Computed values

compound; symmetry; system; method; remark; result; experiment
LiPd₂Sn; Fm3̄m; -; BLYP; -; "elastic constant C44 34.30 GPa; Poisson's ratio (Hill average) 0.399"; -
palladium (Pd); Fm3̄m; -; DFT (PBE); -; "elastic constant C44 65.32 GPa; Poisson's ratio (Hill average) 0.381; longitudinal speed of sound in a polycrystal 4.474 km/s; transverse speed of sound in a polycrystal 1.961 km/s; elastic Debye temperature 265.3 K"; C44 = 71.37 GPa (single crystal, 293 K, ultrasonic), Poisson's ratio = 0.39 (fcc, 298 K, annealed), longitudinal speed of sound = 4.57 km/s (ultrasonic), transverse speed of sound = 1900 m/s (fcc), Debye temperature = 274 K (bulk value)
body-centered cubic tungsten; -; -; DFT (PBE); -; elastic constant C44 138.6 GPa; C44 = 160 GPa (bcc)
ordered Ga₀.₅Al₀.₅P; P3m1; -; PET-MAD-S 1.6 (machine-learned potential); -; elastic constant C44 40.29 GPa; -
In₃Al₃P₂Sb₄; P3m1; -; PET-MAD-S 1.6 (machine-learned potential); -; "elastic constant C44 22.31 GPa; Poisson's ratio (Hill average) 0.289; Vickers hardness (empirical estimate) 3.864 GPa; longitudinal speed of sound in a polycrystal 4.307 km/s; transverse speed of sound in a polycrystal 2.344 km/s; elastic Debye temperature 253.5 K"; -
ordered In₀.₄Ga₀.₆N; R3m; -; PET-OMat-S (machine-learned potential); -; elastic constant C44 63.33 GPa; -
SnTaGe₂; P3m1; -; PET-OMAD-S (machine-learned potential); -; "elastic constant C44 3.76 GPa; Poisson's ratio (Hill average) 0.445; longitudinal speed of sound in a polycrystal 2.998 km/s; transverse speed of sound in a polycrystal 0.948 km/s; elastic Debye temperature 107.9 K"; -
ZrTe2; P-3m1; on the lattice of PtTe2; PBE+D3(BJ); -; "elastic constant C44 74.96 GPa; Drude plasma energy (mean over directions) 3.392 eV; Drude plasma energy (in the basal plane) 3.733 eV; Drude plasma energy (along c) 2.577 eV; resistivity times mean free path, ρλ (mean over directions) 21.20 10⁻¹⁶ Ω m²; resistivity times mean free path, ρλ (in the basal plane) 17.90 10⁻¹⁶ Ω m²"; -
NaAg7O4; R-3m; -; MACE-MPA-0 (machine-learned potential); -; "elastic constant C44 4.36 GPa; Poisson's ratio (Hill average) 0.470; longitudinal speed of sound in a polycrystal 3.047 km/s; transverse speed of sound in a polycrystal 0.730 km/s; elastic Debye temperature 92.87 K"; -
InLuO₃; P3m1; -; MACE-MPA-0 (machine-learned potential); -; "elastic constant C44 70.40 GPa; Poisson's ratio (Hill average) 0.412; longitudinal speed of sound in a polycrystal 4.710 km/s; transverse speed of sound in a polycrystal 1.825 km/s; elastic Debye temperature 263.5 K"; -
Zn₄SSe₂Te; P3m1; -; PET-OMAD-S (machine-learned potential); -; "elastic constant C44 21.72 GPa; Poisson's ratio (Hill average) 0.309; longitudinal speed of sound in a polycrystal 4.262 km/s; transverse speed of sound in a polycrystal 2.241 km/s; elastic Debye temperature 262.6 K"; -
FeMoPBi; P3m1; -; MACE-MPA-0 (machine-learned potential); -; "elastic constant C44 32.87 GPa; Poisson's ratio (Hill average) 0.320; longitudinal speed of sound in a polycrystal 4.135 km/s; transverse speed of sound in a polycrystal 2.127 km/s; elastic Debye temperature 277.3 K"; -
barium indium niobate (Ba₂InNbO₆); P4/mmm; -; SevenNet-l3i5 (machine-learned potential); -; elastic constant C44 66.29 GPa; -
PbZnS₂; R3̄m; -; PET-OMat-S (machine-learned potential); -; elastic constant C44 22.60 GPa; -
Hg₂Zn₄Se₃Te₃; P3m1; -; SevenNet-l3i5 (machine-learned potential); -; "elastic constant C44 13.61 GPa; Poisson's ratio (Hill average) 0.339; longitudinal speed of sound in a polycrystal 3.192 km/s; transverse speed of sound in a polycrystal 1.576 km/s; elastic Debye temperature 171.7 K"; -
V₂MnNi; P4/mmm; -; SevenNet-l3i5 (machine-learned potential); -; "elastic constant C44 51.88 GPa; Poisson's ratio (Hill average) 0.371; longitudinal speed of sound in a polycrystal 5.620 km/s; transverse speed of sound in a polycrystal 2.541 km/s; elastic Debye temperature 368.6 K"; -
In₄Te₂SeS; P3m1; -; SevenNet-l3i5+D3(BJ) (machine-learned potential); -; "elastic constant C44 6.62 GPa; Poisson's ratio (Hill average) 0.330"; -
Ni4Ge3Si3; P-6m2; -; SevenNet-l3i5 (machine-learned potential); -; elastic constant C44 45.70 GPa; -
TaWMoAs₃; P3m1; -; PET-OMAD-S (machine-learned potential); -; "elastic constant C44 155.6 GPa; Poisson's ratio (Hill average) 0.279; longitudinal speed of sound in a polycrystal 5.239 km/s; transverse speed of sound in a polycrystal 2.901 km/s; elastic Debye temperature 380.3 K"; -
L12 NbZn₃; -; -; DFT (PBE); -; "elastic constant C44 90.99 GPa; Poisson's ratio (Hill average) 0.257; longitudinal speed of sound in a polycrystal 5.345 km/s; transverse speed of sound in a polycrystal 3.056 km/s; elastic Debye temperature 408.1 K"; -
Ru2P; Fm-3m; -; DFT-LDA; -; "elastic constant C44 32.08 GPa; Poisson's ratio (Hill average) 0.397; longitudinal speed of sound in a polycrystal 6.208 km/s; transverse speed of sound in a polycrystal 2.564 km/s; elastic Debye temperature 361.7 K"; -
ordered InAs₀.₅Sb₀.₅; P4̄m2; at the lattice parameters of In₂PSb; DFT (PBEsol); -; "elastic constant C44 28.43 GPa; Poisson's ratio (Hill average) 0.340; longitudinal speed of sound in a polycrystal 3.914 km/s; transverse speed of sound in a polycrystal 1.928 km/s; elastic Debye temperature 207.9 K"; -
ordered Ge₂.₅Si₀.₅N₄; I4̄; -; PET-OMat-S (machine-learned potential); -; "elastic constant C44 150.5 GPa; Poisson's ratio (Hill average) 0.265; Vickers hardness (empirical estimate) 16.22 GPa; longitudinal speed of sound in a polycrystal 7.982 km/s; transverse speed of sound in a polycrystal 4.512 km/s; elastic Debye temperature 665.5 K"; -
PbHgSSe; P4/mmm; -; PET-OMat-S (machine-learned potential); -; "elastic constant C44 14.48 GPa; Poisson's ratio (Hill average) 0.319; longitudinal speed of sound in a polycrystal 3.015 km/s; transverse speed of sound in a polycrystal 1.554 km/s; elastic Debye temperature 174.8 K"; -
silicon carbide (SiC); P6̄m2; -; GFN1-xTB (tight binding); -; "elastic constant C44 94.65 GPa; Poisson's ratio (Hill average) 0.245; longitudinal speed of sound in a polycrystal 11.22 km/s; transverse speed of sound in a polycrystal 6.523 km/s; elastic Debye temperature 950.2 K"; "SiC (3-layer polytype, F-43m): Debye temperature = 1110 K (calorimetric, T→0 limit from published cryogenic heat capacities); SiC (4H, P63mc): Poisson's ratio = 0.14 (single crystal, 298 K); SiC (phase not stated): longitudinal speed of sound = 11.82 km/s (ceramic, 293 K, sintered), transverse speed of sound = 7640 m/s, or 7.64 km/s (ceramic, density 3.1 g/cm3, acoustic microscopy pulse echo)"
ZrVCN; P4/mmm; at the lattice parameters of ZrNbCN; DFT (r2SCAN); doubtful; "elastic constant C44 133.8 GPa; largest spin moment on one atom 1.413 μB; Poisson's ratio (Hill average) 0.184; longitudinal speed of sound in a polycrystal 7.807 km/s; transverse speed of sound in a polycrystal 4.857 km/s; elastic Debye temperature 699.9 K"; -
wurtzite mercuric selenide; -; at the lattice parameters of CdSe; DFT (PBE); doubtful; "elastic constant C44 10.13 GPa; Poisson's ratio (Hill average) 0.395; longitudinal speed of sound in a polycrystal 2.890 km/s; transverse speed of sound in a polycrystal 1.204 km/s; elastic Debye temperature 130.7 K"; "unstrained HgSe (F-43m): Poisson's ratio = 0.361 (isotropic average of measured elastic constants); unstrained HgSe (zinc blende, F-43m): Debye temperature = 152 K (from elastic constants)"
ScInAlN₃; P3m1; -; PET-OMat-S (machine-learned potential); -; "elastic constant C44 96.81 GPa; Poisson's ratio (Hill average) 0.260; longitudinal speed of sound in a polycrystal 7.666 km/s; transverse speed of sound in a polycrystal 4.364 km/s; elastic Debye temperature 649.4 K"; -
IrCuAl₂; P4/mmm; -; PET-OMat-S (machine-learned potential); -; "elastic constant C44 99.72 GPa; Poisson's ratio (Hill average) 0.322; longitudinal speed of sound in a polycrystal 5.079 km/s; transverse speed of sound in a polycrystal 2.601 km/s; elastic Debye temperature 363.9 K"; -
Co₄NiSi₁₀; I4/m; -; PET-OMat-S (machine-learned potential); -; elastic constant C44 76.62 GPa; -
W₂SiC; P4/mmm; -; PET-OMAD-S (machine-learned potential); -; "elastic constant C44 23.33 GPa; Poisson's ratio (Hill average) 0.395; longitudinal speed of sound in a polycrystal 5.084 km/s; transverse speed of sound in a polycrystal 2.115 km/s; elastic Debye temperature 303.8 K"; -
bcc lithium metal; -; -; r2SCAN+D3(BJ); -; "elastic constant C44 10.80 GPa; Poisson's ratio (Hill average) 0.359"; C44 = 9.6 GPa (single crystal), Poisson's ratio = 0.36 (bcc, 298 K)